First-principles data

orthorhombic ordered CoIn0.25Al0.75 (Pmmm); DFT-r2SCAN; mean density of states in a window of roughly ±0.4 eV centred on E_F 0.537 states/eV per atom
tetragonal Cd4SeSPo2 (I-4); PET-MAD-S 1.6 (machine-learned potential); formation energy from the elements -0.6 eV per atom
monoclinic La2Ni(110) (C2/m), 7.0 Å film; BLYP; calculated E_g 0.0 eV
hexagonal NiCo2Ge2 (P-6m2); r2SCAN+rVV10 (remark: not the ground state); mean density of states in a window of roughly ±0.2 eV centred on E_F 0.571 states/eV per atom; spin polarisation in the vicinity of the Fermi level -32.91 %; largest local spin magnetic moment μ_spin 1.330 μ_B
monoclinic Ir2Rh3(010) (P21/m), 3.8 Å film; PET-OMAD-S (machine-learned potential); surface formation energy 2.7 J/m^2
orthorhombic RbKNaLiTe2 (Pmm2); PET-OMat-S (machine-learned potential); energy relative to the composition-weighted average of K2NaLiTe2 and Rb2NaLiTe2 in their P-4m2 forms 3.130 meV per atom
Y2N (R-3m), (10-11) surface, 8.9 Å film; DFT-PBEsol; work function Φ 3.1 eV
trigonal ZnCd5O6 (P31m); optB88-vdW; calculated E_g 0.0 eV; vs observed: ZnCd5O6 (alloy, Fm-3m): band gap 1.09 eV (film, ARPES)
triclinic MnBiNbO5 (P1), Sn_{Bi}, 1 in 4; DFT-PBEsol; net spin magnetic moment per cell 1 μ_B; largest local spin magnetic moment μ_spin 4.081 μ_B
rhombohedral CoPt2Al4(0001) (R-3m), 13.5 Å film; HSEsol+SOC (remark: doubtful: the average over energy may be far from the value at the Fermi level itself, and can even change the other way); mean density of states in a window of roughly ±0.2 eV centred on E_F 0.129 states/eV per atom
tetragonal manganese(II) nitride (Mn3N2) (P4/mmm); DFT-HSE06; largest local spin magnetic moment μ_spin 3.827 μ_B; vs observed: Mn3N2 (I4/mmm): ordered moment 3.4 μB (for Mn, 11 K, neutron powder diffraction)
monoclinic Pt5Ni4(001) (C2/m), 7.6 Å film; MEAM (force field); surface formation energy 1.8 J/m^2
rhombohedral ordered CdS0.5Se0.5 (R3m), Se_{S}^{0} (site 1 of 4), 48-atom cell, from the pure elements; MACE-MPA-0 (machine-learned potential); E_form 0.0 eV
tetragonal TiTa2Ru5Al2 (P4/mmm); DFT-r2SCAN; cell length a 3.091 Å; c lattice constant 15.24 Å
trigonal Zr3Ti3NiSb2 (P31m), V_{Ti}^{0}, 27-atom cell, from the pure elements; DFT-r2SCAN; E_form 2.6 eV
orthorhombic Pb5Sn3S4Se4 (Pmm2); DFT-r2SCAN; calculated max. energy gap near E_F 0.418 eV; calculated E_LUMO − E_HOMO 0.418 eV
In3Ga2ScN6 (Pmm2); DFT-r2SCAN; atomic volume 14 Å3/atom
GaAl2PSb2 (Imm2); DFT-r2SCAN; hole conductivity effective mass (directional harmonic mean) 0.195 m₀
trigonal Pb3Sn3S4Se2 (P3m1), V_{Pb}^{0} (site 1 of 3), 36-atom cell; DFT-r2SCAN (remark: doubtful: the cells may differ in a second way, such as a distortion that only some of them made, so their differences needn't come from the stated change); maximum change in position of a host atom 0.285 Å
tetragonal MgLa2Si2 (P4/mbm); DFT (LDA); mean density of states in a window of roughly ±0.4 eV centred on E_F 0.466 states/eV per atom
monoclinic Rb2SrZn2SeS3 (Cm); revTPSS (remark: doubtful: it includes the strain energy of another functional's geometry); formation energy from the elements -1.3 eV per atom
monoclinic ordered Sn0.125Ge0.625Si0.25 (Pm); DFT-r2SCAN; cell length a 6.662 Å; unit-cell edge length b 4.027 Å; c lattice constant 6.997 Å
tetragonal SrPt2CuGa (I-4m2), Ag_{Cu}, 1 in 5; DFT-HSE06; energy of substitution 0.4 eV
tetragonal EuAu2Ge2 (I4/mmm); HISS; mean density of states in a window of roughly ±0.2 eV centred on E_F 0.247 states/eV per atom; spin polarisation in the vicinity of the Fermi level 1.88 %; largest local spin magnetic moment μ_spin 6.977 μ_B